formula; space group; case; theory; result; expt.
SnSiO4; P21, #4; -1.5% [001] uniaxial strain; DFT-PBEsol; "a-axis length 5.271 Å; unit-cell parameter b 8.886 Å; c-axis lattice parameter 5.214 Å; theoretical density 3.260 g/cc; average nearest-neighbour interatomic distance 1.677 Å; minimum first-shell distance around O 1.615 Å"; -
AlGaP2; P3m1, #156; under 6 GPa; DFT-r2SCAN; "a-axis length 3.775 Å; c-axis lattice parameter 12.45 Å; theoretical density 3.431 g/cc; average nearest-neighbour interatomic distance 2.317 Å; minimum first-shell distance around Al 2.316 Å; longest Al bond length in the first coordination shell 2.329 Å"; -
Hf2N; P42/mnm; +1.2% biaxial strain in the (110) plane; DFT-PBEsol; "a-axis length 5.302 Å; c-axis lattice parameter 3.259 Å; theoretical density 13.45 g/cc; average nearest-neighbour interatomic distance 2.215 Å; minimum first-shell distance around N 2.198 Å; longest N bond length in the first coordination shell 2.249 Å"; -
NbTaSe3; P21/m, #11; +3% [010] uniaxial strain; DFT-PBE; "a-axis length 6.613 Å; unit-cell parameter b 3.536 Å; c-axis lattice parameter 9.189 Å; theoretical density 8.146 g/cc; average nearest-neighbour interatomic distance 2.589 Å; minimum first-shell distance around Ta 2.530 Å"; -
tungstia (WO3); Cmcm, #63; +1.2% [001] uniaxial strain; DFT-r2SCAN; "a-axis length 5.446 Å; unit-cell parameter b 5.477 Å; c-axis lattice parameter 7.570 Å; theoretical density 6.819 g/cc; average nearest-neighbour interatomic distance 1.819 Å; minimum first-shell distance around W 1.788 Å"; unstrained WO3 (P21/c): density = 7.16 g/cm³ (crystalline, approximate)
Ni15Al4Ge; P4/mmm; -; DFT-PBEsol; "a-axis length 3.521 Å; c-axis lattice parameter 17.61 Å; theoretical density 8.073 g/cc; average nearest-neighbour interatomic distance 2.487 Å; minimum first-shell distance around Al 2.485 Å; longest Al bond length in the first coordination shell 2.499 Å"; -
Fe3MoLi4P4; Amm2, #38; (100) biaxial strain, ε = -1%; DFT-PBE; "a-axis length 3.705 Å; unit-cell parameter b 7.424 Å; c-axis lattice parameter 12.15 Å; theoretical density 4.124 g/cc; average nearest-neighbour interatomic distance 2.367 Å; minimum first-shell distance around P 2.227 Å"; -
Ga3Rb; I-4m2, #119; (100) biaxial strain, ε = +2.4%; DFT-PBE; "a-axis length 6.449 Å; c-axis lattice parameter 15.61 Å; theoretical density 4.527 g/cc; average nearest-neighbour interatomic distance 2.877 Å; minimum first-shell distance around Ga 2.512 Å; longest Ga bond length in the first coordination shell 2.926 Å"; unstrained Ga3Rb (I-4m2): a = 6.315 Å (single crystal, single-crystal X-ray diffraction)
Ti2GeSi3; C2; -; DFT-PBEsol; "a-axis length 4.821 Å; unit-cell parameter b 8.278 Å; c-axis lattice parameter 4.917 Å; theoretical density 4.903 g/cc; average nearest-neighbour interatomic distance 2.549 Å; lattice angle β of the conventional cell 119.3 deg"; -
Li2Cs2SiO4; P-1, #2; -; DFT-PBE; "a-axis length 5.598 Å; unit-cell parameter b 5.802 Å; c-axis lattice parameter 9.518 Å; theoretical density 4.120 g/cc; average nearest-neighbour interatomic distance 2.020 Å; minimum first-shell distance around O 1.640 Å"; a = 5.581 Å (powder, Guinier-Simon X-ray diffraction, on the paper's own axes)
Sc2PBr2Cl; Pmmm, #47; -; DFT-PBE; "a-axis length 5.180 Å; unit-cell parameter b 5.364 Å; c-axis lattice parameter 5.376 Å; theoretical density 3.514 g/cc; average nearest-neighbour interatomic distance 2.621 Å; minimum first-shell distance around Cl 2.590 Å"; -
NaKNiF4; I4mm; -2.4% biaxial strain in the (001) plane; DFT-PBEsol; "a-axis length 3.861 Å; c-axis lattice parameter 12.56 Å; theoretical density 3.491 g/cc; average nearest-neighbour interatomic distance 2.104 Å; minimum first-shell distance around Na 2.437 Å; longest Na bond length in the first coordination shell 2.737 Å"; -